{"formula": "bismuthinite (Bi2S3)", "sg": "Pnma", "xc": "r2SCAN+rVV10", "ΔHf [eV atom⁻¹]": -0.45, "lab value": "formation enthalpy -143.1 kJ/mol (298 K, tabulated standard enthalpy of formation)"}